## InP3O9 (space group #9), +0.8% (001) biaxial strain
PBE results
unit-cell edge length a: 13.92 angstrom
b-axis length: 6.747 angstrom
lattice parameter c: 9.827 angstrom
D_calc: 3.194 g/cm³
average nearest-neighbor distance ⟨dNN⟩: 1.573 angstrom
shortest P nearest-neighbour distance: 1.494 angstrom
expt.: unstrained InP3O9 (monoclinic, Cc): density = 3.44 g/cm³ (calculated from lattice parameters)

## Zr3V2Ge3 (space group P63/mcm)
PBE results
unit-cell edge length a: 7.804 angstrom
lattice parameter c: 5.265 angstrom

## NbS2Cl2 (space group C2/m), -1.2% uniaxial strain along [001]
PBE+D3(BJ) results
unit-cell edge length a: 6.205 angstrom
b-axis length: 11.09 angstrom
lattice parameter c: 6.519 angstrom
D_calc: 3.600 g/cm³
average nearest-neighbor distance ⟨dNN⟩: 2.324 angstrom
shortest Nb nearest-neighbour distance: 2.482 angstrom
expt.: NbS2Cl2 (C2/m): a = 6.278, b = 11.091, c = 6.693 Å (crystal structure determination, on the paper's own axes); unstrained NbS2Cl2 (monoclinic, C2/m): density = 3.45 g/cm³ (X-ray density)

## Eu5Sn2P6 (space group Pbam)
PBE+U results
unit-cell edge length a: 12.14 angstrom
b-axis length: 13.73 angstrom
lattice parameter c: 4.135 angstrom

## BaAl2SnO6 (space group R32), at 6 GPa
PBE results
unit-cell edge length a: 5.350 angstrom
lattice parameter c: 13.36 angstrom
D_calc: 6.108 g/cm³
average nearest-neighbor distance ⟨dNN⟩: 2.002 angstrom
shortest Sn nearest-neighbour distance: 2.070 angstrom
first-shell Sn bond distance (max.): 2.070 angstrom

## SiSn (space group R3m), -1% biaxial strain in the (0001) plane
PBEsol results
unit-cell edge length a: 4.171 angstrom
lattice parameter c: 42.11 angstrom
D_calc: 4.610 g/cm³
average nearest-neighbor distance ⟨dNN⟩: 2.514 angstrom
shortest Sn nearest-neighbour distance: 2.570 angstrom
first-shell Sn bond distance (max.): 2.803 angstrom

## Hf2N2S (space group #194)
PBEsol results
unit-cell edge length a: 3.557 angstrom
lattice parameter c: 12.63 angstrom
D_calc: 10.01 g/cm³
average nearest-neighbor distance ⟨dNN⟩: 2.234 angstrom
smallest separation between any hafnium atom and another atom: 2.099 angstrom

## TlGaSe2 (space group #23), +2% strain applied along the [010] axis
PBE results
unit-cell edge length a: 6.781 angstrom
b-axis length: 8.073 angstrom
lattice parameter c: 8.123 angstrom
D_calc: 6.454 g/cm³
average nearest-neighbor distance ⟨dNN⟩: 2.722 angstrom
shortest Ga nearest-neighbour distance: 2.469 angstrom
expt.: unstrained TlGaSe2 (C2/c): density = 6.4 g/cm³

## Pt2PdNiSi4 (space group Pm)
PBE results
unit-cell edge length a: 5.505 angstrom
b-axis length: 3.547 angstrom
lattice parameter c: 5.956 angstrom
D_calc: 9.534 g/cm³
average nearest-neighbor distance ⟨dNN⟩: 2.394 angstrom
β (conventional cell): 90.25 deg

## TiAlO3 (space group #155)
PBEsol results
unit-cell edge length a: 4.991 angstrom
lattice parameter c: 13.10 angstrom
D_calc: 4.330 g/cm³
average nearest-neighbor distance ⟨dNN⟩: 1.929 angstrom
smallest separation between any aluminum atom and another atom: 1.874 angstrom

## GaAl5As6 (space group #25), +1% strain applied along the [010] axis
PBEsol results
unit-cell edge length a: 4.016 angstrom
b-axis length: 12.18 angstrom
lattice parameter c: 5.643 angstrom
D_calc: 3.936 g/cm³
average nearest-neighbor distance ⟨dNN⟩: 2.459 angstrom
shortest As nearest-neighbour distance: 2.458 angstrom

## ordered HgS0.6Se0.2Te0.2 (space group #160), -3% (0001) biaxial strain
PBEsol results
unit-cell edge length a: 4.153 angstrom
lattice parameter c: 54.23 angstrom
D_calc: 8.029 g/cm³
average nearest-neighbor distance ⟨dNN⟩: 2.565 angstrom
shortest Hg nearest-neighbour distance: 2.506 angstrom
first-shell Hg bond distance (max.): 2.799 angstrom

## ordered Cd0.5Zn0.5Te (space group #31), +1% (001) biaxial strain
r2SCAN results
unit-cell edge length a: 4.500 angstrom
b-axis length: 7.875 angstrom
lattice parameter c: 7.271 angstrom
D_calc: 5.582 g/cm³
average nearest-neighbor distance ⟨dNN⟩: 2.705 angstrom
shortest Zn nearest-neighbour distance: 2.659 angstrom

## GaAlBAs3 (space group P63mc)
PBE+D3(BJ) results
unit-cell edge length a: 3.505 angstrom
lattice parameter c: 20.12 angstrom
D_calc: 5.157 g/cm³
average nearest-neighbor distance ⟨dNN⟩: 2.310 angstrom

## HfTi2O6 (space group #21), at a pressure of 2 GPa
PBE results
unit-cell edge length a: 5.747 angstrom
b-axis length: 10.23 angstrom
lattice parameter c: 6.433 angstrom
D_calc: 3.251 g/cm³
average nearest-neighbor distance ⟨dNN⟩: 1.822 angstrom
shortest Ti nearest-neighbour distance: 1.806 angstrom

## GdCuS2 (space group #14)
PBE+U results
unit-cell edge length a: 6.433 angstrom
b-axis length: 7.082 angstrom
lattice parameter c: 6.811 angstrom
β (conventional cell): 97.40 deg
expt.: a = 6.439, b = 7.04, c = 6.739 Å (X-ray diffraction, on the paper's own axes)